First-principles data

tetragonal Sr2MnRh4Sb3 (strontium manganese rhodium antimonide) (space group P-4m2), bismuth on the antimony site (Bi_{Sb}) (4-fold site), 6.67% Bi; r²SCAN (remark: not the ground state); density of states within about 0.4 eV of the Fermi energy: 0.599 states/eV per atom; spin polarization P close to the Fermi level: -3.20 %; cell spin magnetic moment: 22.58 μB; largest atomic spin magnetic moment: 4.222 μB
monoclinic Mo2SSe2Te (space group Cm); HSE06+D3; average volume per atom: 20.8 Å³/atom
rhombohedral HfZr2Ti4N7 (hafnium zirconium titanium nitride) (space group R3m), oxygen on the nitrogen site (O_{N}) (site 4 of 7), 14.3% O; r²SCAN+SOC; density of states within about 0.4 eV of the Fermi energy: 0.411 states/eV per atom
tetragonal Sc4Zr5 intermetallic (space group I4/mmm); PET-MAD-S 1.6 (machine-learned potential); formation energy from the elements: 0.05 eV atom⁻¹
PtS2 (space group R-3m), sheet, 3 layers; HSE06+D3; IP: 6.30 eV
NiWO4 (space group P2/c), As substituting for W, 25% As; ωB97X (remark: not the ground state; doubtful: the run may have ended in a false, metastable or unconverged electronic or spin state); computed maximum bandgap in the neighbourhood of the Fermi energy: 2.105 eV; computed E_gap (HOMO-LUMO): 0.000 eV [expt.: undoped NiWO4 (monoclinic wolframite, P2/c): band gap 3.0 eV (powder, 300 K, optical absorption)]
Ta4WSe10 (tantalum tungsten selenide), 2D sheet; r²SCAN; WF: 5.40 eV
SiTe (space group C2), sheet, 3 layers; HSE06+D3; average distance from each atom to its closest neighbor: 2.450 Å; height difference Δz between the highest and lowest atoms: 18.05 Å; mean interlayer distance: 7.059 Å
monoclinic La6Co2N (lanthanum cobalt nitride) (space group C2/m), (110) facet, 3.7 Å film; PBEsol+DMFT; largest screened d-shell local moment in the paramagnetic phase: 0.053 μB; largest instantaneous d-shell magnetic moment: 1.405 μB; mass enhancement m*/m: 1.024
tetragonal Cu2CaGeSe4 (space group I-42m), (100) facet, 12.2 Å film; r²SCAN; IP: 4.97 eV
triclinic LaRhAl11 intermetallic (space group P-1), neutral missing aluminum atom (V_{Al}) (next to 9 Al, 2 La and 1 Rh), 26-atom cell, from the pure elements; HSE06 (remark: doubtful: it includes the strain energy of another functional's geometry); defect formation enthalpy ΔHf: 0.60 eV
tetragonal YRh2GaSi (yttrium rhodium gallium silicide) (space group P4/nmm), hafnium on the yttrium site (Hf_{Y}), 1 in 8; HSE06 (remark: doubtful); ΔE_sub: 0.72 eV
tetragonal MoRh intermetallic (space group P4/mmm), (110) facet, 7.7 Å film; r²SCAN; E_surf: 3.04 J/m2
cubic Ba2UMnO6 (barium uranium manganese oxide) (space group Fm-3m), neutral missing manganese atom (V_{Mn}), 40-atom cell; r²SCAN; cell spin magnetic moment: 13 μB; largest atomic spin magnetic moment: 3.613 μB
tetragonal BaAu2ZnIn intermetallic (space group I-4m2), (100) facet, 4.5 Å film; r²SCAN; E_surf: 0.73 J/m2
BaSnTi2O6 (space group P4mm), Cl substituting for O (site 4 of 4), 1 in 24; SevenNet-0 (machine-learned potential) (remark: doubtful: it relaxed to a cell whose proportions differ from the given one's by over 8%); ΔE_sub: 2.28 eV
hexagonal Sc3Zr3MnSb2 (scandium zirconium manganese antimonide) (space group P-62m), neutral missing antimony atom (V_{Sb}), 27-atom cell; r²SCAN; density of states within about 0.4 eV of the Fermi energy: 0.845 states/eV per atom; spin polarization P close to the Fermi level: 26.60 %; cell spin magnetic moment: 5.89 μB; largest atomic spin magnetic moment: 3.064 μB
trigonal Hf3Rh2In3 intermetallic (space group P31m); AM05; density of states within about 0.4 eV of the Fermi energy: 0.469 states/eV per atom
monoclinic Ga8P2As3Sb3 (space group Pm), germanium on the gallium site (Ge_{Ga}) (site 1 of 8), 1 in 16; BEEF-vdW (remark: doubtful); ΔE_sub: 1.02 eV
AgBi2S3Cl (space group P21/m), (010) surface, 9.9 Å film; LAK (remark: doubtful: it includes the strain energy of another functional's geometry); E_surf: 0.44 J/m2
monoclinic Ag2SnSb (silver tin antimonide) (space group P21/m), neutral antisite tin on the silver sublattice (Sn_{Ag}) (site 1 of 2), 32-atom cell, from the pure elements; r²SCAN; defect formation enthalpy ΔHf: 0.48 eV
orthorhombic PbCd4Te5 (lead cadmium telluride) (space group Imm2), (100) facet, 6.9 Å film; LDA (remark: doubtful: it includes the strain energy of another functional's geometry); E_surf: 0.32 J/m2
CsCl-type TcV, (110) facet, 6.3 Å film; PBEsol; E_surf: 3.34 J/m2
rhombohedral Sc4Ru2PdGa intermetallic (space group R-3m), iridium on the ruthenium site (Ir_{Ru}), 1 in 8; r²SCAN+D3(BJ); density of states within about 0.4 eV of the Fermi energy: 0.459 states/eV per atom